AlB2N3 (Cmc21), +1% biaxial strain in the (001) plane
functional: PET-OMat-S (machine-learned potential)
average κL at 300 K: 84.55 W/m·K
orientation-averaged phonon thermal conductivity at 300 K for isotopically pure material: 88.19 W/m·K

ZnMn3C (#221), under biaxial strain of +2.4% in the (110) plane
functional: PBEsol+DMFT
highest long-lived on-site d-electron moment in the paramagnetic (PM) phase: 2.992 μ_B
largest instantaneous d-shell moment m_inst: 3.281 μ_B

In4AlN5 (Imm2), +1.2% uniaxial strain along [010]
functional: DFT (r2SCAN)
volume: 14.5 Å^3/atom

BiSnCdSb (#8)
functional: hybrid DFT (HSE06)
volume: 36.7 Å^3/atom

ordered In0.5Al0.5O (#33)
functional: SevenNet-0 (machine-learned potential)
softest optical mode frequency at q = 0 (negative if unstable): 30.07 1/cm

ordered Ti4FeZn0.5Cd0.5 (#139), +1.5% strain along [001], no Poisson relaxation
functional: DFT (PBEsol)
remark: without LO-TO splitting
highest phonon wavenumber at q = 0 (without LO–TO splitting): 334 1/cm

RhOsFeGe (#216)
functional: hybrid DFT (HSE06)
bulk modulus K: 245 GPa

Sr2SbH (#129)
functional: hybrid DFT (HSE06)
theoretical E_gap: 1.45 eV

Zn5HgS4Te2 (#146), applied [11-20]–[0001] shear of +4.5%
functional: hybrid DFT (HSE06)
theoretical lowest direct bandgap: 1.513 eV
energy difference ΔE with respect to the unstrained lattice: 3.343 meV/atom
stress in shear: 0.998 GPa

Ga2Rh3Ba (#191)
functional: SOGGA
volume: 17.7 Å^3/atom

Ga4NP2Bi (Pmm2)
functional: DFT (r2SCAN)
unit cell dimension a: 3.634 Å
cell length b: 3.912 Å
lattice parameter c: 11.36 Å
density ρ: 5.796 g/cm3
average nearest-neighbor distance: 2.274 Å

ordered In0.5Al0.5N (#160), under biaxial strain of -0.8% in the (10-10) plane
functional: GW (G0W0 from HSE06)
theoretical E_gap: 2.33 eV
experiment: In0.5Al0.5N (alloy, wurtzite, P63mc): optical gap 2.56 eV (film, sputtered on sapphire, degenerate n-type 10^20-10^21 cm-3, Burstein-Moss shifted)

Sn2InAg (#123), applied [100]–[001] shear of +6.75%
functional: DFT (PBEsol)
remark: without LO-TO splitting
highest phonon wavenumber at q = 0 (without LO–TO splitting): 119 1/cm

VFeP (P63/mmc)
functional: DFT-LDA
theoretical E_gap: 0.00 eV

LuAs2O4Cl (#123)
functional: DFT (PBEsol)
formation enthalpy: -1.83 eV per atom

CoAuNa2O4 (#8), (100)-plane biaxial strain: +1.5%, cell clamped out of plane
functional: hybrid DFT (HSE06)
theoretical E_gap: 3.70 eV

NbHfAgO5 (#15)
functional: HISS
softest optical mode frequency at q = 0 (negative if unstable): -45.35 1/cm

PbMgSSe (#160)
functional: DFT (r2SCAN)
electron effective mass: 0.30 m0

Cd2Zn3BeS4Se2 (#1)
functional: DFT (r2SCAN)
volume: 21.2 Å^3/atom

MnTiBaAs2O (#47)
functional: PET-OMat-S (machine-learned potential)
highest Γ-point phonon frequency of the simulation cell: 444.1 1/cm

Ga2InB2Sb5 (#160)
functional: BEEF-vdW
formation enthalpy: 0.28 eV per atom

MgZrAu2Si2 (P-6m2)
functional: DFT (PBEsol)
C44: 70.79 GPa
Poisson's ratio (Hill): 0.263
speed of sound (longitudinal, polycrystalline): 4.928 km/s
isotropic aggregate VS: 2.796 km/s
Debye temperature ΘD from the average sound velocity: 358.6 K

anatase titanium(IV) oxide
functional: DFT (PBEsol)
remark: without LO-TO splitting
highest phonon wavenumber at q = 0 (without LO–TO splitting): 618 1/cm
experiment: highest zone-centre phonon 639 cm⁻¹ (anatase, powder, Raman)

LaAlGe (lanthanum aluminum germanide) (#187)
functional: DFT-LDA
softest optical mode frequency at q = 0 (negative if unstable): 38.11 1/cm

PdLaSb (#216)
functional: rSCAN
formation enthalpy: -1.24 eV per atom

ordered KLiSe0.5Te0.5 (#99), ε_[110] = +1.2%, uniaxial
functional: hybrid DFT (HSE06)
remark: without LO-TO splitting
highest phonon wavenumber at q = 0 (without LO–TO splitting): 347 1/cm

CdGaSn2 (P4/mmm), on the lattice of InGaSn2
functional: HISS
remark: doubtful
N(E) within ~0.2 eV of EF: 0.412 states/eV per atom
mean Fermi velocity ⟨vF⟩: 11.07 10⁵ m/s

ordered NaInSi0.5Ge1.5O6 (#1)
functional: DFT (PBEsol)
volume: 12.4 Å^3/atom

Pb3SnCl8 (#8)
functional: hybrid DFT (HSE06)
remark: doubtful: it includes the strain energy of another functional's geometry
ΔE_mix vs. P21/m PbCl2 and P21/m SnCl2: 2.941 meV/atom

Mo3S3Se2Te (#156)
functional: GFN1-xTB (tight binding)
remark: doubtful: it relaxed to a cell whose proportions differ from the given one's by over 8%
softest optical mode frequency at q = 0 (negative if unstable): 19.80 1/cm

NbO (Pm-3m), +1% uniaxial strain along [111]
functional: WC
volume: 12.4 Å^3/atom
experiment: unstrained NbO (Pm-3m): volume 12.44 Å³/atom (diffraction)

B3N2As (#119), under an applied pressure of 2.5 GPa
functional: MN15-L
theoretical E_gap: 0.99 eV